| compound | symmetry | system | experiment | theory | remark | volume [Å³/atom] |
|---|---|---|---|---|---|---|
| CsCl-type RbBr | Pm-3m | - | RbBr (Fm-3m): volume = 40.65 Å³/atom (diffraction) | PET-MAD-S 1.6 (machine-learned potential) | - | 35 |
| Ba₃Ti₂SnO₉ | Pmm2, orthorhombic | - | - | rigid-ion Morse (force field) | doubtful | 13 |
| Ba₂SrCr₃O₉ | P1, triclinic | - | - | PBE+U | - | 13 |
| MgZn₄O₅ | R3m, rhombohedral | (0001)-plane biaxial strain: +4.5% | - | MACE-MPA-0+D3(BJ) (machine-learned potential) | - | 13 |